DFT results

Crystal, Space group, System, Method, Remark, Atomic volume [A^3/atom], observed
Mn3Co2O5, "R-3m, no. 166", -1.5% (11-20) biaxial strain, rigid-ion Morse (force field), -, 10.2, -
B2 TiRh, Pm-3m, -, CHGNet 0.3.0 (machine-learned potential), -, 15.0, TiRh (P4/mmm): volume = 14.60 Å³/atom (diffraction)
InGa2N3, "P63mc, no. 186", -, GFN1-xTB (tight binding), -, 14.3, -
SrSi2 (strontium disilicide), "R-3m, no. 166", -, MACE-MPA-0 (machine-learned potential), -, 24.6, SrSi2 (P4332): volume = 23.26 Å³/atom (diffraction)
Ti2V2Si3Ge, "Pm, no. 6", uniaxial strain ε = +1% along [010], PET-OMat-S (machine-learned potential), -, 14.4, -
TiIn, Pm-3m, -, GGA-PBEsol, -, 18.6, -
TlGaAl2Sb4, "P-4m2, no. 115", -, r2SCAN meta-GGA, -, 31.1, -
PdNiGe2, "Pmc21, no. 26", -3% (001) biaxial strain, PET-MAD-S 1.6 (machine-learned potential), -, 14.4, -
antiperovskite ZnCNi3, -, +2% (001) biaxial strain, GGA-PBEsol, -, 10.6, -
KN3, P4/mmm, -, PET-OMAD-S (machine-learned potential), -, 17.0, KN3 (I4/mcm): volume = 16.62 Å³/atom (diffraction)
BaCaCu2O4, "Amm2, no. 38", -, PET-OMAD-S (machine-learned potential), -, 14.4, -
Zn3Mn4O6F6, "I-43m, no. 217", -, PBE+U, -, 14.5, -
Ge5Si3, "Cm, no. 8", uniaxial strain ε = -2% along [010], SevenNet-0 (machine-learned potential), -, 22.2, -
InSb3Se3Te3, "R3m, no. 160", -, PBE+D3(BJ), -, 28.5, -
MoPtSi, I4mm, -, PET-OMAD-S (machine-learned potential), -, 14.1, -
Lu2CdSe4, Fd-3m, +1.5% biaxial strain in the (110) plane, GGA-PBEsol, -, 27.2, -
Cu2HgSiTe4, Fmm2, -, PET-OMat-S+D3(BJ) (machine-learned potential), -, 27.4, -
LaCuOS (lanthanum copper oxysulfide), "P4/nmm, no. 129", +2% (001) biaxial strain, PET-OMAD-S (machine-learned potential), -, 16.6, unstrained LaCuOS (P4/nmm): volume = 17.00 Å³/atom (diffraction)
PbGeSi6, "P3m1, no. 156", -, GGA-PBE, -, 22.9, -
In4Al3P3As4, R3m, -0.5% biaxial strain in the (0001) plane, GFN1-xTB (tight binding), -, 24.3, -
HfTiV2Se8, "Cmm2, no. 35", -, AM05, -, 22.0, -
Pr (praseodymium), "Fm-3m, no. 225", -, GGA-PBEsol, -, 22.7, Pr (P63/mmc): volume = 34.56 Å³/atom (diffraction)
perovskite-type rubidium niobate, "Amm2, no. 38", -, r2SCAN meta-GGA, -, 14.0, "volume = 13.63 Å³/atom (300 K, diffraction)"
SiC, R-3m, -, SevenNet-l3i5 (machine-learned potential), -, 11.3, "SiC (51-layer polytype, R3m): volume = 10.34 Å³/atom (diffraction)"
Janus SnSSe, "P3m1, no. 156", -, rev-vdW-DF2, -, 25.1, -
AlB2N3, C2/m, at 1 GPa, r²SCAN+rVV10, -, 10.0, -
Li2O, Fm-3m, -, PET-OMAD-S (machine-learned potential), -, 8.0, volume = 8.19 Å³/atom (diffraction)
SrZrO3, Pnma, +0.75% uniaxial strain along [010], rev-vdW-DF2, -, 14.2, unstrained SrZrO3 (Pnma): volume = 13.79 Å³/atom (diffraction)
HfVO4, "Cmmm, no. 65", uniaxial strain ε = -1.5% along [001], PET-OMat-S (machine-learned potential), -, 11.5, -
La2FeGaO6, "R-3, no. 148", -, GGA-PBE, not the ground state, 12.3, -
YInGa2O6, "R3, no. 146", -, DFT-LDA, -, 11.3, -
LaAsP2, "C2/m, no. 12", -3% (010) biaxial strain, PET-OMat-S (machine-learned potential), -, 20.9, -